DFT results

Formula & Space group & Case & Theory & Remark & Result & lab value \\
\hline
NaS & Cmce & +1.5% shear deformation between [100] and [010] & GLLB-SC & - & hole mass (harmonic mean over directions) 1.773 m_e & - \\
MgZn₄S₃Se₂ & I4̄m2 & - & r2SCAN meta-GGA & - & volume 21.4 Å³ per atom & - \\
C2HgN2 & I-42d & - & r²SCAN+D3(BJ) & - & hole mass (harmonic mean over directions) 2.281 m_e & - \\
body-centered cubic SF₆ & - & under 8 GPa pressure & DFT-LDA & doubtful: the pseudopotential, basis or grid may have caused an error & volume 10.4 Å³ per atom & SF6 (C2/m) at ambient pressure: volume 12.64 Å³/atom (diffraction) \\
Hg₃SSe₂ & P3m1 & constrained to the Cd₃SSe₂ lattice & BLYP & - & computed band gap 0.00 eV & - \\
In₂ScB₂N₅ & Cm & - & r2SCAN meta-GGA & - & volume 10.7 Å³ per atom & - \\
Pt₃Pd₄ & R3 & constrained to the Pt₃Ni₄ lattice & DFT (PBEsol) & - & bulk modulus 517 GPa & - \\
Ba2SnZr3O9 & P4/mmm & on the lattice of Pb2SnZr3O9 & PBE0@PBE & - & computed band gap 5.03 eV & - \\
Nb₃Mn₅Co₃Al & P3m1 & - & HSE06 hybrid DFT & - & volume 12.2 Å³ per atom & - \\
Ti₂V₂SSe₇ & P3m1 & - & rev-vdW-DF2 & - & volume 20.6 Å³ per atom & - \\
AlB2-type ZrB₂ & P6/mmm & uniaxial strain ∥ [11̄00]: -3%, transverse dimensions constant & r2SCAN meta-GGA & - & density of states within about 0.2 eV of the Fermi level 0.095 states/eV per atom; energy relative to the unstrained cell 17.72 meV/atom; uniaxial stress, positive in tension -19.07 GPa & - \\
Sr2WTiO6 & C2/m & - & HSE06 hybrid DFT & without LO-TO splitting & highest zone-center phonon 787 cm⁻¹ & - \\
ilmenite CdSnO₃ & R3̄ & +2.4% axial strain in the [11̄00] direction & r²SCAN+D3(BJ)-ATM & - & electron effective mass 0.20 electron masses & - \\
SrMgPF & P4/nmm & - & DD-PBE0 & - & computed smallest direct gap 2.743 eV & - \\
Mg₂Zn₃S₂Te₃ & R3m & - & WC & - & computed smallest direct gap 0.779 eV & - \\
Ga₄Al₃N₃Sb₄ & R3m & - & r2SCAN meta-GGA & - & density of states within about 0.4 eV of the Fermi level 0.229 states/eV per atom & - \\